monoclinic AgLiCO3 (P2_1, monoclinic); PBEsol; energy of formation -1.34 eV/atom
N-phase NbNaO3; PBEsol (remark: doubtful: it includes the strain energy of another functional's geometry); energy of formation -2.58 eV/atom; vs experiment: NbNaO3 (orthorhombic, Pbcm): formation enthalpy -1287 kJ/mol, or -2.668 eV/atom (298 K)
1T-NiTe2 (P-3m1); MS2 (remark: doubtful: it includes the strain energy of another functional's geometry); energy of formation -0.30 eV/atom; vs experiment: formation enthalpy -21 kcal/mol (298 K)
hexagonal Tl3Hf4 (P6/mmm, hexagonal); LDA (remark: doubtful: it includes the strain energy of another functional's geometry); energy of formation 0.06 eV/atom
monoclinic Ge2Sb2Se2S3 (Cm, monoclinic); PBEsol (remark: doubtful: it includes the strain energy of another functional's geometry); energy of formation -0.23 eV/atom
PbSn4SeTe4 (I4mm); PBE; energy of formation -0.32 eV/atom
rhombohedral ordered InP0.5Sb0.5 (R3m, rhombohedral); PBE (remark: doubtful: it includes the strain energy of another functional's geometry); energy of formation -0.10 eV/atom
orthorhombic InAlSrS4 (Ama2, orthorhombic); PET-OMat-S+D3(BJ) (machine-learned potential); energy of formation -1.37 eV/atom
BiSbSe3 (R3m); PET-OMat-S+D3(BJ) (machine-learned potential); energy of formation -0.34 eV/atom
cubic ordered KBr0.75Cl0.25 (Im-3m, cubic); r2SCAN+D4; energy of formation -2.09 eV/atom
monoclinic Nb2CoO6 (C2/m, monoclinic); PBEsol; energy of formation -2.20 eV/atom
monoclinic Mo3Se5Te (Cm, monoclinic), isolated sheet, 1-layer-thick film; r2SCAN (remark: doubtful: it includes the strain energy of another functional's geometry); energy of formation -0.65 eV/atom
orthorhombic ordered Sn0.5Ge0.5S (Pmc2_1, orthorhombic); rev-vdW-DF2; energy of formation -0.49 eV/atom
rhombohedral ordered Ge0.5Sn0.5C (R3m, rhombohedral); PBE; energy of formation 0.71 eV/atom
In2Ga3As3N2 (C2); r2SCAN; energy of formation -0.28 eV/atom
rhombohedral B2O3 (R-3c, rhombohedral); SCAN (remark: doubtful: it includes the strain energy of another functional's geometry); energy of formation -2.58 eV/atom; vs experiment: B2O3 (amorphous, vitreous): formation enthalpy -1252.2 kJ/mol (298 K)
zinc-blende InSb; rSCAN (remark: doubtful: it includes the strain energy of another functional's geometry); energy of formation -0.24 eV/atom; vs experiment: formation enthalpy -30.5 kJ/mol, or -0.158 eV/atom
monoclinic ordered ZnS0.75Se0.25 (Cm, monoclinic); r2SCAN+rVV10 (remark: doubtful: it includes the strain energy of another functional's geometry); energy of formation -0.95 eV/atom
CoNi2Sn2S2 (C2/m); PET-OMat-S (machine-learned potential); energy of formation -0.37 eV/atom
Fe2P-type Pt2Ge (P-62m, hexagonal); MS2 (remark: doubtful: it includes the strain energy of another functional's geometry); energy of formation -0.40 eV/atom
hexagonal Cr3Ag2Se6Te (P-62m, hexagonal); PBEsol; energy of formation -0.28 eV/atom
rhombohedral GaIn2ScO6 (R3, rhombohedral); SevenNet-0 (machine-learned potential); energy of formation -2.12 eV/atom
rhombohedral ordered Sn0.5Ge0.5 (R-3m, rhombohedral); PBE+D3(BJ) (remark: doubtful: it includes the strain energy of another functional's geometry); energy of formation 0.04 eV/atom
rhombohedral Co12IrFe (R-3, rhombohedral); LDA (remark: doubtful: it includes the strain energy of another functional's geometry); energy of formation 0.04 eV/atom
rhombohedral Sr3NaSbO6 (R-3c, rhombohedral); SevenNet-0+D3(BJ) (machine-learned potential); energy of formation -2.52 eV/atom
cubic KI (Pm-3m, cubic); PBE; energy of formation -1.54 eV/atom; vs experiment: KI (Fm-3m): formation enthalpy -327.65 kJ/mol (298 K)
orthorhombic ordered InScSe1.5Te1.5 (Imm2, orthorhombic); PBEsol; energy of formation -0.76 eV/atom
cubic Li15Si4 (I-43d, cubic); WC (remark: doubtful: it includes the strain energy of another functional's geometry); energy of formation -0.25 eV/atom; vs experiment: formation enthalpy -436 kJ/mol (by scanning calorimetry of its transformation)
triclinic Sr5Sb2PO12 (P-1, triclinic); PBEsol; energy of formation -2.31 eV/atom
monoclinic Nb4Ta2N3 (C2/m, monoclinic); PBE; energy of formation -0.95 eV/atom
AlBAsSb (R3m); SevenNet-0 (machine-learned potential) (remark: doubtful: it relaxed to a cell whose proportions differ from the given one's by over 8%); energy of formation 0.18 eV/atom
ZrPtSiGe (Pmn21); r2SCAN (remark: doubtful: it includes the strain energy of another functional's geometry); energy of formation -0.64 eV/atom